First-principles data

GFN1-xTB (tight binding) predicts that WMo$_{2}$S$_{6}$ (P3m1) (uniaxially strained by -2% along [11-20]) (remark: doubtful: it relaxed to a cell whose proportions differ from the given one's by over 8%) has a volume of 17.1 A^3/atom. Tersoff (force field) predicts that GeSi$_{15}$ (Amm2) ((010) in-plane biaxial strain of -0.8%) has a volume of 20.0 A^3/atom. HSE06@PBE predicts that thallium bismuth selenide (TlBiSe$_{2}$) (R-3m) has a calculated bandgap energy of 0.56 eV. PET-OMat-S+D3(BJ) (machine-learned potential) gives ZrSnS3Se (P3m1) (+0.75% uniaxial strain along [1-100]) a strain energy of 0.449 meV/atom and an applied uniaxial stress (σ > 0 for tension) of 0.842 GPa. HSE06@PBE predicts that antifluorite lithium telluride has a calculated bandgap energy of 3.11 eV. PET-OMat-S (machine-learned potential) gives WMoRuCo (Pmmm) a ΔE$_{f}$ of 0.05 eV atom⁻¹. GGA-PBEsol gives ScAlN2 (P3m1) (-3.6% uniaxial strain along [11-20]) a lowest Γ-point phonon frequency excluding acoustic modes (imaginary reported as negative) of 187.9 cm-1, a direction-averaged optical dielectric constant of 5.931 and a long-wavelength refractive index n$_{∞}$ averaged over polarisation directions of 2.435. When BaTiO3 (Amm2) is measured, the refractive index is 2.395 (orthorhombic, at 589 nm, least principal value). When BaTiO3 (P4mm) is measured, the electronic permittivity is 5.8 (square of refractive index). LDA gives orthorhombic BTO a direction-averaged optical dielectric constant of 6.300 and a long-wavelength refractive index n$_{∞}$ averaged over polarisation directions of 2.510. WC predicts that ZnAl$_{2}$PbO$_{6}$ (P-6m2) has a calculated bandgap energy of 0.00 eV. As measured, LiTaO3 (R3c) has a = 5.148, c = 13.767 Å (single crystal, single-crystal XRD) and a density of 7450 kg/m³, or 7.45 g/cm³ (single crystal, trigonal 3m). GGA-PBE gives ferroelectric lithium tantalate an a of 5.193 angstrom, a cell length c of 13.93 angstrom, a calculated density of 7.226 g/cc and a mean NN distance of 1.956 angstrom. r²SCAN gives orthorhombic ZnGeN2 (Pna21) (remark: doubtful: it includes the strain energy of another functional's geometry) a relative energy E$_{rel}$ (reference: P21/c structure) of -80.36 meV/atom. LDA gives RuCoNiSi$_{6}$ (P3m1) ((0001) in-plane biaxial strain of -0.75%) (remark: doubtful) an ε$_{zz}$ (z normal to the (0001) plane) of 0.701 %. GGA-PBEsol gives B33 CuZr (uniaxially strained by +2% along [001]) a volume of 17.0 A^3/atom. GGA-PBE gives hafnium carbide (HfC) (P-6m2) a volume of 13.1 A^3/atom. MS2 gives VHfCN (I-4m2) a DOS within ~0.2 eV of E$_{F}$ of 0.421 states/eV per atom. LDA gives gamma-TiH (P42/mmc) (at 7.5 GPa) an a of 2.826 angstrom, a cell length c of 4.496 angstrom, a calculated density of 4.522 g/cc, a mean NN distance of 1.805 angstrom, a shortest bond length from Ti to its first coordination sphere of 1.805 angstrom and a longest Ti–neighbour distance in the first coordination sphere of 1.805 angstrom. GGA-PBEsol predicts that GdCuInO$_{4}$ (I4mm) (6 GPa) has a calculated bandgap energy of 0.00 eV. MACE-MPA-0 (machine-learned potential) gives Li$_{2}$NbBiS$_{6}$ (R-3) (remark: doubtful: it relaxed to a cell whose proportions differ from the given one's by over 8%) a lowest Γ-point phonon frequency excluding acoustic modes (imaginary reported as negative) of -84.49 cm-1. GGA-PBEsol predicts that In$_{2}$GaPAs$_{2}$ (Cm) (uniaxially strained by -0.5% along [001]) has a strain energy of 0.192 meV/atom and an applied uniaxial stress (σ > 0 for tension) of -0.452 GPa. PET-OMat-S (machine-learned potential) gives Na$_{2}$Sb$_{2}$TeSe$_{3}$ (Pm) ((001) in-plane biaxial strain of -1%) a volume of 27.7 A^3/atom. GGA-PBE gives Cu$_{3}$Cd$_{3}$P$_{4}$ (P-43m) (lattice fixed to that of Cu$_{3}$Zn$_{3}$P$_{4}$) a DOS within ~0.2 eV of E$_{F}$ of 0.423 states/eV per atom. MACE-MPA-0 (machine-learned potential) predicts that In3GaAs4 (Pmm2) has a ΔE$_{f}$ of -0.26 eV atom⁻¹. PET-OMAD-S (machine-learned potential) gives InLiO (P4/mmm) ((110) in-plane biaxial strain of +1.5%) a lowest Γ-point phonon frequency excluding acoustic modes (imaginary reported as negative) of 137.5 cm-1. HSE06@PBE predicts that cesium antimony iodide (Cs$_{3}$Sb$_{2}$I$_{9}$) (P-3m1) has a calculated E$_{g}$ (direct) of 2.041 eV.